First-principles data

Calculations on the (11-20) N2SiZn surface [P3m1, no. 156] (d_slab = 9.2 Å) with HSE06@PBE yield a theoretical direct gap Eg,dir of 2.418 eV.
Calculations on a neutral N vacancy defect (Vac_N) (site 6 of 6) in GaIn5N6 [P3m1, no. 156] (36-atom host supercell, chemical potentials taken from the elemental phases) with revPBE+D3(BJ) (remark: doubtful: it includes the strain energy of another functional's geometry) yield a formation energy of 2.07 eV.
With SCAN, we obtain for N on the C site (N_C) in CLi [Immm, no. 71] (substitution level 1/16) a net spin magnetisation per cell of 0.926 μB and a largest local magnetic moment (spin contribution) of 0.088 μB.
Calculations on the (0001) AuMg3 surface [P63/mmc, no. 194] (d_slab = 4.3 Å) with PBE yield a work function φ of 2.96 eV.
Calculations on α-Zr [P63/mmc, no. 194] with PBEsol yield an atomic volume of 22.5 Å³ per atom. Experiment gives it a volume of 23.28 Å³/atom (diffraction).
Calculations on KYF4 [R-3m] with LDA (remark: doubtful) yield a lowest q = 0 optical phonon frequency ν_opt (minus sign if imaginary) of 91.98 cm⁻¹.
With PBEsol, we obtain for Si substituting for P in In2PSb [R3m] (14.3% Si) a lattice parameter a of 4.355 Å, a lattice constant c of 21.84 Å, a mean dopant–neighbour distance over the 4 closest atoms of 2.589 Å and a relative change in volume per atom of 0.116 %.
With PBEsol, we obtain for the (0 0 1) BTi surface [Pnma, no. 62] (d_slab = 11.3 Å) a work function φ of 3.77 eV.